Computed values

[DFT (PBEsol)] V₁₄PdIr intermetallic (Pm3̄m, no. 221) (remark: doubtful: the average over energy may be far from the value at the Fermi level itself, and can even change the other way): near-Fermi-level density of states (DOS, window half-width ≈ 0.4 eV) = 1.167 states/eV per atom
[HSE06 hybrid DFT] barium strontium tantalum oxide Ba₂Sr₃Ta₄O₁₅ (P3m1, no. 156): theoretical bandgap = 4.55 eV
[HSE06 hybrid DFT] gamma-Mg₂GeO₄, Sr-for-Mg substitution (Sr_Mg), site fraction 1/8 (remark: doubtful: it includes the strain energy of another functional's geometry): energy of substitution = 2.35 eV
[r2SCAN+rVV10] SrPtZn intermetallic (P6̄m2, no. 187), (112̄0) surface, 6.5 Å thick film: theoretical bandgap = 0.00 eV
[r2SCAN meta-GGA] Zr₃Fe₂Cu intermetallic (P4/mmm, no. 123), (110) surface, 4.4 Å thick film: γ_surf = 1.75 J/m^2
[r2SCAN+rVV10] manganese nickel phosphide MnNiP (P4/nmm, no. 129), (100) surface, 8.4 Å thick film: magnetic moment = 1.17 Bohr magnetons per atom
[HSE06 hybrid DFT] CrTiCN (P4mm): theoretical bandgap = 0.00 eV
[HSE12s] ZrTiI₅Br (Cm, no. 8) (remark: doubtful: the k-mesh, or the interpolation on it, may be too coarse): magnetic moment = 0.25 Bohr magnetons per atom
[HSE06 hybrid DFT] rhombohedral BaTiO₃, Mg-for-Ba substitution (Mg_Ba), site fraction 1/9: energy of substitution = 2.54 eV
[HSE06 hybrid DFT] Co2NiCuAl4 (Amm2), neutral Al vacancy (site 1 of 2), 32-atom cell: near-Fermi-level density of states (DOS, window half-width ≈ 0.4 eV) = 0.315 states/eV per atom
[r2SCAN meta-GGA] hafnium titanium molybdenum nitride Hf₂TiMoN₂ (Amm2, no. 38): mean atomic volume = 13.7 Å³ per atom
[BLYP] FeRhPd intermetallic (P4/nmm, no. 129), (110) surface, 3.8 Å thick film: near-EF spin polarization = -21.73 %, maximum atom-resolved spin moment = 3.166 μB
[optB86b-vdW] InAlAsSb (Pmn21), (110) surface, 7.5 Å film: IP = 5.10 eV
[HSE06 hybrid DFT] Fe15GaAl4 (P4/mmm) (remark: doubtful: it relaxed to a cell whose proportions differ from the given one's by over 8%): near-Fermi-level density of states (DOS, window half-width ≈ 0.4 eV) = 0.359 states/eV per atom, near-EF spin polarization = -36.45 %, maximum atom-resolved spin moment = 3.067 μB
[r2SCAN meta-GGA] TiNiGa intermetallic (P6̄2m, no. 189): heat of formation = -0.59 eV/atom
[rVV10] SbAsTe₃ (Pnma, no. 62), sheet, N = 2 layers: IP = 5.02 eV
[PBEsol+U+SOC] Suzuki-type Li₆FeCl₈: maximum atom-resolved spin moment = 3.720 μB
[TM] calcium gold arsenide CaAuAs (P6₃mc, no. 186), (112̄0) surface, 4.4 Å thick film: electron affinity (EA) = 3.55 eV
[rev-vdW-DF2] lanthanum tungsten nitride La₂WN₄ (Fddd, no. 70): theoretical Eg^dir = 1.493 eV
[PET-OMat-S (machine-learned potential)] lanthanum palladium silicide LaPdSi₂ (Cmcm, no. 63): mean atomic volume = 19.8 Å³ per atom
[PET-OMat-S (machine-learned potential)] TiSiC2 (P3m1), Ga substituting for Si, 1 in 9: energy of substitution = 1.60 eV
[MEAM (force field)] body-centered cubic V: mean atomic volume = 13.9 Å³ per atom [experiment: volume 13.83 Å³/atom (diffraction)]
[vdW-DF2] ruthenium nickel silicide RuNi₃Si₄ (R3, no. 146), neutral Ni-on-Si antisite (Ni_Si) (next to 5 Ni, 2 Ru and 6 Si), 32-site supercell, all Δμ = 0 relative to the elemental phases (remark: doubtful: it includes the strain energy of another functional's geometry): E_f = -1.03 eV
[r2SCAN meta-GGA] francium copper fluoride Fr₂CuF₅ (P4/mmm, no. 123), O-for-F substitution (O_F) (5-fold site), 20% O-doped (remark: doubtful): near-Fermi-level density of states (DOS, window half-width ≈ 0.4 eV) = 0.368 states/eV per atom, near-EF spin polarization = -1.61 %
[rev-vdW-DF2] tantalum niobium carbide TaNb₂C₂ (R3̄m, no. 166), (112̄0) surface, 6.3 Å thick film (remark: doubtful: it includes the strain energy of another functional's geometry): γ_surf = 3.52 J/m^2
[r2SCAN meta-GGA] VP₂O₇ (C2/c, no. 15), Nb-for-vanadium substitution (Nb_V), site fraction 1/4: theoretical widest DOS gap near the Fermi level EF = 2.091 eV, theoretical energy of the lowest unoccupied state relative to the highest occupied state = 0.234 eV
[r2SCAN+D3(BJ)] SrMg₂In₆ intermetallic (Immm, no. 71): near-Fermi-level density of states (DOS, window half-width ≈ 0.4 eV) = 0.312 states/eV per atom
[HSE06 hybrid DFT] zirconium titanium nitride ZrTiN (C2/m, no. 12), (001) surface, 14.8 Å thick film: theoretical bandgap = 0.00 eV
[DFT (PBEsol)] Cu2CdSiS2Te2 (Fmm2), Bi substituting for Te, 1 in 8: energy of substitution = 1.33 eV
[MACE-MPA-0 (machine-learned potential)] WPtNi2 (I-4m2): B0 = 274 GPa
[HSE06 hybrid DFT] TiNi4 (I4/m), (110) surface, 7.9 Å film: workfunction = 4.18 eV
[DFT (PBEsol)] Ti₃Co₂ intermetallic (P4/mmm, no. 123), Ir-for-Co substitution (Ir_Co) (13-fold site), site fraction 1/16: cell length a = 2.953 Å, lattice parameter c = 15.51 Å, mean dopant-site bond length (CN = 13) = 2.739 Å, atomic volume change ΔΩ/Ω0 = 0.883 %